DFT results

With PET-MAD-S 1.6 (machine-learned potential), we obtain for Ti2HfNbC4 (titanium hafnium niobium carbide) (P4mm) a bulk modulus of 243 GPa.

With HSE, we obtain for InAl2N3 (I-4m2) (+0.5% biaxial strain in the (001) plane) a calculated band gap of 2.93 eV.

With PET-OMAD-S (machine-learned potential), we obtain for the Sr-Zr-Au-Zn compound SrZrAu2Zn2 (P-3m1) a shear modulus (Hill average) of 31.96 GPa, a Young's modulus (Hill average) of 83.89 GPa, an elastic constant C11 of 162.1 GPa, an elastic constant C12 of 76.57 GPa, an elastic constant C13 of 35.00 GPa and an elastic constant C33 of 94.78 GPa.

With PET-OMat-S (machine-learned potential), we obtain for the La-Ag-Ga-Al compound LaAgGa2Al (I-4m2) a bulk modulus of 74 GPa.

Calculations on V2MoO8 (vanadium molybdenum oxide) (Cmm2) (ε_[010] = -0.75%, uniaxial) with GGA-PBEsol yield a lowest optical phonon at the zone centre (negative if imaginary) of -142.5 cm⁻¹.

Calculations on cubic InP (F-43m) ((110)-plane biaxial strain: -0.75%) with TM yield a volume of 25.2 Å³ per atom. Measurements on unstrained InP (F-43m) find a volume of 25.27 Å³/atom (diffraction).

Calculations on the Al-Zr-Ti compound AlZr2Ti (P4/mmm) with PET-MAD-S 1.6 (machine-learned potential) yield a lowest optical phonon at the zone centre (negative if imaginary) of 118.8 cm⁻¹.

With GGA-PBEsol, we obtain for Ga5BP6 (Pmm2) a volume of 18.5 Å³ per atom.

Calculations on the Ru-Cu compound RuCu8 (I4/mmm) (pressurized to 3 GPa) with N12 yield a density of states within about 0.2 eV of the Fermi level of 0.644 states/eV per atom.

With r²SCAN, we obtain for Mg2ScAl3O8 (magnesium scandium aluminum oxide) (Cm) a lowest optical phonon at the zone centre (negative if imaginary) of 65.14 cm⁻¹, a mean electronic relative permittivity of 3.406 and a long-wavelength refractive index (mean over directions) of 1.845.

Calculations on the Ir-Pd-Cu-Ga compound IrPdCuGa (F-43m) with HSE yield an elastic constant C44 of 105.8 GPa, a Poisson's ratio (Hill average) of 0.337, a longitudinal speed of sound in a polycrystal of 4.817 km/s, a transverse speed of sound in a polycrystal of 2.391 km/s and an elastic Debye temperature of 335.5 K.

With optB88-vdW, we obtain for Li2AgBiCl6 (lithium silver bismuth chloride) (R3) a calculated band gap of 2.97 eV.

With mTASK, we obtain for Cs2CuAuO4 (Amm2) a calculated smallest direct gap of 1.677 eV.

With LMBJ, we obtain for SrCaSbI (R3m) a hole mass (harmonic mean over directions) of 0.694 m_e.

With r²SCAN, we obtain for Mg3V2O8 (magnesium vanadium oxide) (Cmce) ((001)-plane biaxial strain: +0.5%) a longest distance from V to its first shell of neighbours of 1.793 Å and a strain normal to the (001) plane of -0.344 %.

With GGA-PBEsol, we obtain for the Pd-Au-In compound Pd2AuIn4 (C2/m) (shear strain of +3% between the [010] and [001] directions) a density of states within about 0.2 eV of the Fermi level of 0.400 states/eV per atom, an energy relative to the unstrained cell of 2.344 meV/atom and a shear stress of 1.038 GPa.